First-principles data

We ran LDA on Pt (space group Fm$\bar{3}$m, no. 225) and found that its density of states within about 0.2 eV of the Fermi level is 1.762 states/eV per atom and its mean Fermi velocity is 4.394 10⁵ m/s.
We ran MACE-MPA-0 (machine-learned potential) on ordered Hf$_{0.25}$Zr$_{0.75}$N (space group Pm$\bar{3}$m, no. 221) (on the lattice of HfTi3N4) and found that its bulk modulus is 499 GPa.
When TiWO$_5$ (space group Pmn2$_1$, no. 31) is calculated with MACE-MPA-0 (machine-learned potential), the volume is 13.7 Å³/atom.
We ran PBE on chalcopyrite CuAlS$_2$ (space group I$\bar{4}$2d, no. 122) (+4.5% uniaxial strain along [100]) and found that its calculated band gap is 1.54 eV. In the lab, unstrained CuAlS2 (I-42d) shows a band gap of 3.5 eV (optical absorption and thermoreflectance).
When a sheet of NiPS3 is calculated with LDA (remark: not the ground state), the net magnetic moment is 0.00 μB/atom.
We ran SevenNet-0 (machine-learned potential) on MgB$_2$TiO$_6$ (space group R$\bar{3}$, no. 148) and found that its lowest optical phonon at the zone centre (negative if imaginary) is 219.0 cm⁻¹.
When hcp Nb (space group P63/mmc) is calculated with PBE, the density of states within about 0.2 eV of the Fermi level is 1.404 states/eV per atom, the mean Fermi velocity is 4.581 10⁵ m/s and the energy relative to the bcc structure is 296.4 meV/atom.
We ran SevenNet-l3i5+D3(BJ) (machine-learned potential) on Sr$_3$HfTiO$_7$ (space group I4mm, no. 107) (+2.4% biaxial strain in the (001) plane) and found that its energy relative to the unstrained cell is 13.84 meV/atom and its mean in-plane stress, positive in tension is 6.346 GPa.
When CeAgCuGe$_2$ (space group I$\bar{4}$m2, no. 119) (+0.5% biaxial strain in the (001) plane) is calculated with PBE, the lattice constant a is 4.267 Å, the lattice constant c is 10.65 Å, the density is 7.828 g/cm³, the mean distance to the nearest neighbour is 2.667 Å, the shortest distance from Ge to its first shell of neighbours is 2.471 Å and the longest distance from Ge to its first shell of neighbours is 2.566 Å.
When Au$_4$Ga$_4$Se$_6$TeS (space group Amm2, no. 38) is calculated with PBEsol, the mean electron effective mass is 0.47 m_e.
When a 2D sheet of MoReS$_4$ (-1.6% biaxial strain in its plane) is calculated with CHGNet 0.3.0 (machine-learned potential), the energy relative to the unstrained cell is 5.800 meV/atom and the mean in-plane stress, positive in tension is -2.152 N/m.
When SnPd$_2$Te$_4$Se$_2$ (space group P3m1, no. 156) is calculated with PBE (remark: doubtful: it includes the strain energy of another functional's geometry), the formation energy is -0.16 eV/atom.
We ran PBE on VN (space group P6$_3$mc, no. 186) (+1.5% biaxial strain in the (0001) plane) and found that its volume is 10.9 Å³/atom. Experiment gives unstrained VN (Fm-3m) a volume of 8.79 Å³/atom (diffraction).
We ran HSE03 on cubic Na$_3$SbSe$_4$ (space group I$\bar{4}$3m, no. 217) (+2% biaxial strain in the (001) plane) and found that its calculated smallest direct gap is 1.653 eV.
When Ta$_3$VO$_{10}$ (space group Pmm2, no. 25) (on the lattice of Ta3NbO10) is calculated with PBE, the mean distance to the nearest neighbour is 1.901 Å and the mean distance from the V site to its 5 nearest neighbours is 1.911 Å.
We ran PBEsol on ordered AlP$_{0.5}$As$_{0.5}$ (space group R3m, no. 160) (-0.5% uniaxial strain along [0001]) and found that its lowest optical phonon at the zone centre (negative if imaginary) is 84.62 cm⁻¹ and its mean electronic relative permittivity is 8.927.
When CdMnSe$_2$ (space group Cm, no. 8) (+2.25% uniaxial strain along [001]) is calculated with LDA, the largest spin moment on one atom is 3.981 μB.
We ran PBEsol on HfTaCN (space group P3m1, no. 156) and found that its volume is 11.5 Å³/atom.
When Mn$_3$ZnN (space group Pm$\bar{3}$m, no. 221) is calculated with LDA, the calculated band gap is 0.00 eV.
We ran LDA on Al$_2$ZnO$_4$ spinel (space group Fd$\bar{3}$m, no. 227) and found that its calculated band gap is 3.72 eV.
We ran PBE on Cu$_3$IBr$_2$ (space group P$\bar{3}$m1, no. 164) and found that its lowest optical phonon at the zone centre (negative if imaginary) is -60.73 cm⁻¹.
We ran PBEsol on Sr₂CuTeO₆ (space group I4/m) (+2.4% equibiaxial strain in (001)) and found that its volume is 12.6 Å³/atom. In experiments on unstrained Sr2CuTeO6 (I4/m), the volume is 12.49 Å³/atom (diffraction).
We ran PBE on ordered In$_{0.5}$Ga$_{0.5}$Se (space group I222, no. 23) (+1% biaxial strain in the (001) plane) and found that its energy relative to the unstrained cell is 0.846 meV/atom and its mean in-plane stress, positive in tension is 0.554 GPa.
When AlV$_3$O$_6$ (space group R3, no. 146) (-1.2% uniaxial strain along [0001]) is calculated with PBE, the density of states within about 0.2 eV of the Fermi level is 0.716 states/eV per atom, the spin polarisation near the Fermi level is 99.73 %, the largest spin moment on one atom is 1.876 μB, the energy relative to the unstrained cell is 1.138 meV/atom and the uniaxial stress, positive in tension is -2.712 GPa.